Calculated properties

We ran Boltzmann equation in r2SCAN+rVV10 on Zn2SnSiAs4 in I-42m (temperature: 300) and found that its mean κ_lat at T = 300 K obtained by solving the phonon Boltzmann equation with r2SCAN force constants is 17.57 W/m·K, its lowest principal lattice thermal conductivity at 300 K from the phonon Boltzmann equation with r2SCAN force constants is 15.37 W/m·K, its κ_L,max/κ_L,min at 300 K (r2SCAN, BTE) is 1.21, its ⟨Γ/ω⟩ (phonon BTE, r2SCAN, 300 K) is 0.64 % and its fractional contribution of intermode tunnelling to κ_ph at T = 300 K from the phonon Boltzmann equation in r2SCAN is 0.64 %.
We ran Boltzmann equation in r2SCAN on PbGeO3 in Cmc21 (temperature: 300) and found that its mean κ_lat at T = 300 K obtained by solving the phonon Boltzmann equation with r2SCAN force constants is 1.39 W/m·K, its lowest principal lattice thermal conductivity at 300 K from the phonon Boltzmann equation with r2SCAN force constants is 1.23 W/m·K, its κ_L,max/κ_L,min at 300 K (r2SCAN, BTE) is 1.34, its ⟨Γ/ω⟩ (phonon BTE, r2SCAN, 300 K) is 6.56 % and its fractional contribution of intermode tunnelling to κ_ph at T = 300 K from the phonon Boltzmann equation in r2SCAN is 19.57 %.
When Nb4MgSe8 in F-43m (temperature: 300) is calculated with Boltzmann equation in r2SCAN, the mean κ_lat at T = 300 K obtained by solving the phonon Boltzmann equation with r2SCAN force constants is 5.94 W/m·K, the lowest principal lattice thermal conductivity at 300 K from the phonon Boltzmann equation with r2SCAN force constants is 5.94 W/m·K, the κ_L,max/κ_L,min at 300 K (r2SCAN, BTE) is 1.00, the ⟨Γ/ω⟩ (phonon BTE, r2SCAN, 300 K) is 0.83 % and the fractional contribution of intermode tunnelling to κ_ph at T = 300 K from the phonon Boltzmann equation in r2SCAN is 1.88 %.
When YZr2Ni3InBi2 in Imm2 (temperature: 300) is calculated with Boltzmann equation in r2SCAN+rVV10, the mean κ_lat at T = 300 K obtained by solving the phonon Boltzmann equation with r2SCAN force constants is 6.85 W/m·K, the lowest principal lattice thermal conductivity at 300 K from the phonon Boltzmann equation with r2SCAN force constants is 6.01 W/m·K, the κ_L,max/κ_L,min at 300 K (r2SCAN, BTE) is 1.26, the ⟨Γ/ω⟩ (phonon BTE, r2SCAN, 300 K) is 0.67 % and the fractional contribution of intermode tunnelling to κ_ph at T = 300 K from the phonon Boltzmann equation in r2SCAN is 1.88 %.
When BiSiTe3 in R-3 (temperature: 300) is calculated with Boltzmann equation in r2SCAN+rVV10, the mean κ_lat at T = 300 K obtained by solving the phonon Boltzmann equation with r2SCAN force constants is 2.09 W/m·K, the lowest principal lattice thermal conductivity at 300 K from the phonon Boltzmann equation with r2SCAN force constants is 0.76 W/m·K, the κ_L,max/κ_L,min at 300 K (r2SCAN, BTE) is 3.63, the ⟨Γ/ω⟩ (phonon BTE, r2SCAN, 300 K) is 1.48 % and the fractional contribution of intermode tunnelling to κ_ph at T = 300 K from the phonon Boltzmann equation in r2SCAN is 3.67 %. Measurements on BiSiTe3 (R-3) find a thermal conductivity of 0.85 W/(m K) (polycrystal, 310 K, less the electrons' part).
When In2GeS in I-42d (temperature: 300) is calculated with Boltzmann equation in r2SCAN, the mean κ_lat at T = 300 K obtained by solving the phonon Boltzmann equation with r2SCAN force constants is 8.00 W/m·K, the lowest principal lattice thermal conductivity at 300 K from the phonon Boltzmann equation with r2SCAN force constants is 7.78 W/m·K, the κ_L,max/κ_L,min at 300 K (r2SCAN, BTE) is 1.04, the ⟨Γ/ω⟩ (phonon BTE, r2SCAN, 300 K) is 1.02 % and the fractional contribution of intermode tunnelling to κ_ph at T = 300 K from the phonon Boltzmann equation in r2SCAN is 1.54 %.
When ZnBeS2 in I-42d (temperature: 300, grain: 20) is calculated with Boltzmann equation in r2SCAN, the mean κ_lat at T = 300 K obtained by solving the phonon Boltzmann equation with r2SCAN force constants is 21.07 W/m·K, the lowest principal lattice thermal conductivity at 300 K from the phonon Boltzmann equation with r2SCAN force constants is 20.96 W/m·K, the κ_L,max/κ_L,min at 300 K (r2SCAN, BTE) is 1.01, the ⟨Γ/ω⟩ (phonon BTE, r2SCAN, 300 K) is 0.63 %, the fractional contribution of intermode tunnelling to κ_ph at T = 300 K from the phonon Boltzmann equation in r2SCAN is 0.57 % and the mean phonon thermal conductivity κ_ph at 300 K and 20 nm grain size calculated with the r2SCAN functional is 3.2 W/m·K.
We ran Boltzmann equation in r2SCAN on rock-salt AlN (temperature: 300, grain: 2) and found that its mean κ_lat at T = 300 K obtained by solving the phonon Boltzmann equation with r2SCAN force constants is 75.31 W/m·K, its lowest principal lattice thermal conductivity at 300 K from the phonon Boltzmann equation with r2SCAN force constants is 75.31 W/m·K, its κ_L,max/κ_L,min at 300 K (r2SCAN, BTE) is 1.00, its ⟨Γ/ω⟩ (phonon BTE, r2SCAN, 300 K) is 0.81 %, its fractional contribution of intermode tunnelling to κ_ph at T = 300 K from the phonon Boltzmann equation in r2SCAN is 0.81 % and its κ_l,avg at T = 300 K and grain size d = 2 nm from r²SCAN Boltzmann transport calculations is 5.62 W/m·K. Experiment gives AlN (P63mc) a thermal conductivity of 2.5 W/(cm K) (single crystal, 300 K, grown by sublimation).
When LiBO2 in Pna2_1 (temperature: 300) is calculated with Boltzmann equation in r2SCAN, the mean κ_lat at T = 300 K obtained by solving the phonon Boltzmann equation with r2SCAN force constants is 37.05 W/m·K, the smallest principal value of the lattice thermal conductivity tensor at 300 K calculated with the r²SCAN functional is 33.4 W/m·K, the κ_L,max/κ_L,min at 300 K (r2SCAN, BTE) is 1.18, the ⟨Γ/ω⟩ (phonon BTE, r2SCAN, 300 K) is 0.60 % and the fractional contribution of intermode tunnelling to κ_ph at T = 300 K from the phonon Boltzmann equation in r2SCAN is 1.00 %.
When FeAlO4H2 in Pmn2_1 (temperature: 300) is calculated with Boltzmann equation in r2SCAN+rVV10 (remark: without scattering by spins), the mean κ_lat at T = 300 K obtained by solving the phonon Boltzmann equation with r2SCAN force constants is 18.21 W/m·K, the lowest directional κ_L at 300 K (r2SCAN+vdW) is 5.36 W/m·K and the κ_L,max/κ_L,min at 300 K (r2SCAN, BTE) is 5.23.
When MoO3 in R3 (temperature: 300) is calculated with Boltzmann equation in r2SCAN, the mean κ_lat at T = 300 K obtained by solving the phonon Boltzmann equation with r2SCAN force constants is 3.63 W/m·K, the lowest principal lattice thermal conductivity at 300 K from the phonon Boltzmann equation with r2SCAN force constants is 3.41 W/m·K, the κ_L,max/κ_L,min at 300 K (r2SCAN, BTE) is 1.19, the ⟨Γ/ω⟩ (phonon BTE, r2SCAN, 300 K) is 2.04 % and the fractional contribution of intermode tunnelling to κ_ph at T = 300 K from the phonon Boltzmann equation in r2SCAN is 19.51 %.
We ran Boltzmann equation in r2SCAN+rVV10 on InGaTe3Se2 in Cm (temperature: 300) and found that its mean κ_lat at T = 300 K obtained by solving the phonon Boltzmann equation with r2SCAN force constants is 1.99 W/m·K, its lowest principal lattice thermal conductivity at 300 K from the phonon Boltzmann equation with r2SCAN force constants is 0.67 W/m·K, its κ_L,max/κ_L,min at 300 K (r2SCAN, BTE) is 6.12, its ⟨Γ/ω⟩ (phonon BTE, r2SCAN, 300 K) is 1.93 % and its fractional contribution of intermode tunnelling to κ_ph at T = 300 K from the phonon Boltzmann equation in r2SCAN is 3.81 %.
When MgSb2Te4 in R-3m (temperature: 300) is calculated with Boltzmann equation in r2SCAN+rVV10, the mean κ_lat at T = 300 K obtained by solving the phonon Boltzmann equation with r2SCAN force constants is 1.59 W/m·K, the lowest principal lattice thermal conductivity at 300 K from the phonon Boltzmann equation with r2SCAN force constants is 0.62 W/m·K, the κ_L,max/κ_L,min at 300 K (r2SCAN, BTE) is 3.32, the ⟨Γ/ω⟩ (phonon BTE, r2SCAN, 300 K) is 3.67 % and the fractional contribution of intermode tunnelling to κ_ph at T = 300 K from the phonon Boltzmann equation in r2SCAN is 8.50 %.
When GaInNa2Ge4 in Cc (temperature: 300) is calculated with Boltzmann equation in r2SCAN, the mean κ_lat at T = 300 K obtained by solving the phonon Boltzmann equation with r2SCAN force constants is 1.38 W/m·K, the lowest principal lattice thermal conductivity at 300 K from the phonon Boltzmann equation with r2SCAN force constants is 1.28 W/m·K, the κ_L,max/κ_L,min at 300 K (r2SCAN, BTE) is 1.21, the ⟨Γ/ω⟩ (phonon BTE, r2SCAN, 300 K) is 3.48 % and the fractional contribution of intermode tunnelling to κ_ph at T = 300 K from the phonon Boltzmann equation in r2SCAN is 16.04 %.
We ran Boltzmann equation in r2SCAN+rVV10 on Al2NaKSb8 in Pmn2_1 (temperature: 300) and found that its mean κ_lat at T = 300 K obtained by solving the phonon Boltzmann equation with r2SCAN force constants is 0.89 W/m·K, its lowest principal lattice thermal conductivity at 300 K from the phonon Boltzmann equation with r2SCAN force constants is 0.42 W/m·K, its κ_L,max/κ_L,min at 300 K (r2SCAN, BTE) is 4.23, its ⟨Γ/ω⟩ (phonon BTE, r2SCAN, 300 K) is 2.82 % and its fractional contribution of intermode tunnelling to κ_ph at T = 300 K from the phonon Boltzmann equation in r2SCAN is 11.03 %.
When Zr3Sn5O16 in Cmmm (temperature: 300) is calculated with Boltzmann equation in r2SCAN, the mean κ_lat at T = 300 K obtained by solving the phonon Boltzmann equation with r2SCAN force constants is 25.53 W/m·K, the smallest principal value of the lattice thermal conductivity tensor at 300 K calculated with the r²SCAN functional is 19.6 W/m·K, the κ_L,max/κ_L,min at 300 K (r2SCAN, BTE) is 1.86 and the ⟨Γ/ω⟩ (phonon BTE, r2SCAN, 300 K) is 1.16 %.